DFT results

1. wurtzite InN [P63mc]: GGA-PBEsol elastic constant C44 47.95 GPa, Poisson's ratio (Hill average) 0.323, Vickers hardness (empirical estimate) 8.171 GPa, longitudinal speed of sound in a polycrystal 5.480 km/s, transverse speed of sound in a polycrystal 2.800 km/s, elastic Debye temperature 374.6 K [measured: Vickers hardness = 11.2 GPa, Debye temperature = 660 K (298 K); InN (P63mc): C44 = 55 GPa (film, grazing-incidence inelastic x-ray scattering)]
2. chalcopyrite LiGaTe2 [I-42d], at 2 GPa: PET-OMAD-S (machine-learned potential) elastic constant C44 19.95 GPa, Poisson's ratio (Hill average) 0.338, longitudinal speed of sound in a polycrystal 3.364 km/s, transverse speed of sound in a polycrystal 1.663 km/s, elastic Debye temperature 184.0 K
3. SrAl2Si2 [P-3m1]: PET-OMAD-S (machine-learned potential) elastic constant C44 35.01 GPa, Poisson's ratio (Hill average) 0.246, longitudinal speed of sound in a polycrystal 5.933 km/s, transverse speed of sound in a polycrystal 3.443 km/s, elastic Debye temperature 405.1 K
4. rhombohedral PbGeSeTe [R3m]: PET-OMAD-S (machine-learned potential) elastic constant C44 28.45 GPa, Poisson's ratio (Hill average) 0.264, longitudinal speed of sound in a polycrystal 3.092 km/s, transverse speed of sound in a polycrystal 1.751 km/s, elastic Debye temperature 192.7 K
5. tetragonal MgAlSi [P4/nmm]: PET-OMAD-S (machine-learned potential) elastic constant C44 11.65 GPa, Poisson's ratio (Hill average) 0.356, longitudinal speed of sound in a polycrystal 5.906 km/s, transverse speed of sound in a polycrystal 2.795 km/s, elastic Debye temperature 358.7 K
6. rhombohedral CdHgSeTe [R3m]: PET-OMAD-S (machine-learned potential) elastic constant C44 9.53 GPa, Poisson's ratio (Hill average) 0.377, longitudinal speed of sound in a polycrystal 2.979 km/s, transverse speed of sound in a polycrystal 1.322 km/s, elastic Debye temperature 140.9 K
7. rock-salt ZrN [Fm-3m], at 10 GPa: GGA-PBEsol elastic constant C44 123.3 GPa, Poisson's ratio (Hill average) 0.268, longitudinal speed of sound in a polycrystal 8.406 km/s, transverse speed of sound in a polycrystal 4.732 km/s, elastic Debye temperature 696.3 K [measured: ZrN (Fm-3m) at ambient pressure: C44 = 138 GPa (295 K, neutron scattering), Poisson's ratio = 0.25, Debye temperature = 515 K (calorimetric, heat capacity)]
8. TaWMoC2 [R3m]: PET-OMat-S (machine-learned potential) elastic constant C44 108.7 GPa, Poisson's ratio (Hill average) 0.313, longitudinal speed of sound in a polycrystal 5.756 km/s, transverse speed of sound in a polycrystal 3.003 km/s, elastic Debye temperature 435.1 K
9. MgSr [Pm-3m]: GGA-PBEsol elastic constant C44 20.98 GPa, Poisson's ratio (Hill average) 0.240, longitudinal speed of sound in a polycrystal 3.845 km/s, transverse speed of sound in a polycrystal 2.248 km/s, elastic Debye temperature 226.4 K
10. CuAu-ordered InGaSb2: PET-OMAD-S (machine-learned potential) elastic constant C44 29.87 GPa, Poisson's ratio (Hill average) 0.274, Vickers hardness (empirical estimate) 3.430 GPa, longitudinal speed of sound in a polycrystal 3.596 km/s, transverse speed of sound in a polycrystal 2.007 km/s, elastic Debye temperature 210.6 K
11. chalcopyrite ZnSiAs2: PET-OMAD-S (machine-learned potential) elastic constant C44 57.77 GPa, Poisson's ratio (Hill average) 0.245, longitudinal speed of sound in a polycrystal 5.235 km/s, transverse speed of sound in a polycrystal 3.042 km/s, elastic Debye temperature 362.0 K [measured: Debye temperature = 346.6 K (calorimetric, T to 0 K, heat capacity)]
12. trigonal AgCuAl2 [P3m1]: SevenNet-0 (machine-learned potential) elastic constant C44 37.51 GPa, Poisson's ratio (Hill average) 0.374, longitudinal speed of sound in a polycrystal 4.961 km/s, transverse speed of sound in a polycrystal 2.228 km/s, elastic Debye temperature 300.9 K
13. cubic MgAg2Zn [Fm-3m]: GGA-PBEsol elastic constant C44 61.09 GPa, Poisson's ratio (Hill average) 0.362
14. Ta2NbN3 [R32]: GGA-PBEsol elastic constant C44 248.7 GPa, Poisson's ratio (Hill average) 0.219, longitudinal speed of sound in a polycrystal 7.278 km/s, transverse speed of sound in a polycrystal 4.367 km/s, elastic Debye temperature 653.7 K
15. cubic Li [Im-3m]: GGA-PBEsol elastic constant C44 10.51 GPa, Poisson's ratio (Hill average) 0.359 [measured: C44 = 10.8 GPa (bcc, single crystal, 78 K, adiabatic), Poisson's ratio = 0.359 (bcc)]
16. hexagonal YGa2 [P6/mmm]: PET-OMat-S (machine-learned potential) elastic constant C44 55.72 GPa, Poisson's ratio (Hill average) 0.206, longitudinal speed of sound in a polycrystal 4.704 km/s, transverse speed of sound in a polycrystal 2.862 km/s, elastic Debye temperature 340.4 K
17. wurtzite InAs [P63mc]: PET-OMAD-S (machine-learned potential) elastic constant C44 21.40 GPa, Poisson's ratio (Hill average) 0.299, Vickers hardness (empirical estimate) 3.671 GPa, longitudinal speed of sound in a polycrystal 3.901 km/s, transverse speed of sound in a polycrystal 2.089 km/s, elastic Debye temperature 228.0 K [measured: InAs (F-43m): Poisson's ratio = 0.3, microindentation hardness = 380 kgf/mm², longitudinal speed of sound = 4.2 km/s, transverse speed of sound = 2.35 km/s, Debye temperature = 249 K (bulk value)]
18. trigonal TaVC [P3m1]: PET-OMat-S (machine-learned potential) elastic constant C44 72.59 GPa, Poisson's ratio (Hill average) 0.312, longitudinal speed of sound in a polycrystal 5.663 km/s, transverse speed of sound in a polycrystal 2.959 km/s, elastic Debye temperature 425.0 K
19. rock-salt NaH: GGA-PBE elastic constant C44 22.37 GPa, Poisson's ratio (Hill average) 0.175, longitudinal speed of sound in a polycrystal 5.894 km/s, transverse speed of sound in a polycrystal 3.700 km/s, elastic Debye temperature 501.4 K
20. trigonal Ga2BP3 [P3m1]: PET-MAD-S 1.6 (machine-learned potential) elastic constant C44 62.64 GPa, Poisson's ratio (Hill average) 0.224, Vickers hardness (empirical estimate) 10.22 GPa, longitudinal speed of sound in a polycrystal 6.982 km/s, transverse speed of sound in a polycrystal 4.162 km/s, elastic Debye temperature 531.0 K
21. hcp Re, at 2 GPa: PET-OMAD-S (machine-learned potential) elastic constant C44 135.0 GPa, Poisson's ratio (Hill average) 0.324, longitudinal speed of sound in a polycrystal 4.907 km/s, transverse speed of sound in a polycrystal 2.506 km/s, elastic Debye temperature 343.0 K [measured: Re (P63/mmc) at ambient pressure: longitudinal speed of sound = 5.36 km/s (298 K), Debye temperature = 430 K (low-temperature value); Re (hcp, P63/mmc) at ambient pressure: C44 = 168.5 GPa (single crystal, lowest temperature with data), transverse speed of sound = 2930 m/s; Re (hexagonal, P63/mmc) at ambient pressure: Poisson's ratio = 0.26 (polycrystal, derived from measured elastic moduli)]
22. cubic Li2PdAl [F-43m]: LDA elastic constant C44 57.51 GPa, Poisson's ratio (Hill average) 0.309, longitudinal speed of sound in a polycrystal 5.297 km/s, transverse speed of sound in a polycrystal 2.787 km/s, elastic Debye temperature 391.3 K
23. tetragonal TiAgRu2 [I-4m2]: PET-OMat-S (machine-learned potential) elastic constant C44 95.11 GPa, Poisson's ratio (Hill average) 0.357
24. hexagonal ScS [P63/mmc]: PET-OMAD-S (machine-learned potential) elastic constant C44 86.63 GPa, Poisson's ratio (Hill average) 0.262, longitudinal speed of sound in a polycrystal 6.804 km/s, transverse speed of sound in a polycrystal 3.864 km/s, elastic Debye temperature 493.9 K
25. tetragonal HfSiC2 [P-4m2], +1.5% biaxial strain in the (001) plane: GGA-PBEsol elastic constant C44 30.81 GPa, energy relative to the unstrained cell 4.439 meV/atom, mean in-plane stress, positive in tension 3.610 GPa, Poisson's ratio (Hill average) 0.373, longitudinal speed of sound in a polycrystal 5.564 km/s, transverse speed of sound in a polycrystal 2.501 km/s
26. trigonal PtTe2 [P-3m1]: PET-OMAD-S (machine-learned potential) elastic constant C44 20.36 GPa, Poisson's ratio (Hill average) 0.333, longitudinal speed of sound in a polycrystal 3.047 km/s, transverse speed of sound in a polycrystal 1.526 km/s, elastic Debye temperature 175.6 K
27. cubic CdSe [F-43m]: GGA-PBEsol elastic constant C44 22.48 GPa, Poisson's ratio (Hill average) 0.367, longitudinal speed of sound in a polycrystal 3.599 km/s, transverse speed of sound in a polycrystal 1.650 km/s, elastic Debye temperature 181.7 K [measured: CdSe (P63mc): Poisson's ratio = 0.37, longitudinal speed of sound = 3.86 km/s (single crystal, 300 K, piezoelectrically active mode), Debye temperature = 180 K; CdSe (hexagonal, class 6mm, P63mc): transverse speed of sound = 1540 m/s (piezoelectrically stiffened shear mode v4D)]
28. tetragonal YRu2Si2 [I4/mmm]: PET-OMAD-S (machine-learned potential) elastic constant C44 69.35 GPa, Poisson's ratio (Hill average) 0.290, longitudinal speed of sound in a polycrystal 5.861 km/s, transverse speed of sound in a polycrystal 3.189 km/s, elastic Debye temperature 418.4 K
29. fcc Pt, at 10 GPa: GGA-PBEsol elastic constant C44 98.39 GPa, Poisson's ratio (Hill average) 0.391, longitudinal speed of sound in a polycrystal 4.499 km/s, transverse speed of sound in a polycrystal 1.905 km/s, elastic Debye temperature 262.6 K [measured: Pt (Fm-3m) at ambient pressure: C44 = 76.5 GPa (single crystal, 300 K), Poisson's ratio = 0.38 (polycrystal, 295 K), longitudinal speed of sound = 3.96 km/s (polycrystal, 293 K), transverse speed of sound = 1730 m/s (293 K); Pt (fcc, Fm-3m) at ambient pressure: Debye temperature = 240 K]
30. cubic Cu [Fm-3m], at 1.5 GPa: GGA-PBEsol elastic constant C44 95.06 GPa, Poisson's ratio (Hill average) 0.343, longitudinal speed of sound in a polycrystal 5.193 km/s, transverse speed of sound in a polycrystal 2.541 km/s, elastic Debye temperature 379.2 K [measured: Cu (Fm-3m) at ambient pressure: C44 = 75.42 GPa (295 K, reviewed average of published adiabatic measurements), Poisson's ratio = 0.343 (rolled), longitudinal speed of sound = 4.7 km/s (polycrystal, 293 K), transverse speed of sound = 2.33 km/s (293 K, ultrasonic); Cu (fcc, Fm-3m) at ambient pressure: Debye temperature = 343 K]
31. cristobalite-type BAsO4: PET-OMAD-S (machine-learned potential) elastic constant C44 52.28 GPa, Poisson's ratio (Hill average) 0.181, longitudinal speed of sound in a polycrystal 5.630 km/s, transverse speed of sound in a polycrystal 3.514 km/s, elastic Debye temperature 508.8 K
32. trigonal MgGeN2 [P3m1]: PET-MAD-S 1.6 (machine-learned potential) elastic constant C44 66.30 GPa, Poisson's ratio (Hill average) 0.246, longitudinal speed of sound in a polycrystal 7.568 km/s, transverse speed of sound in a polycrystal 4.392 km/s, elastic Debye temperature 634.6 K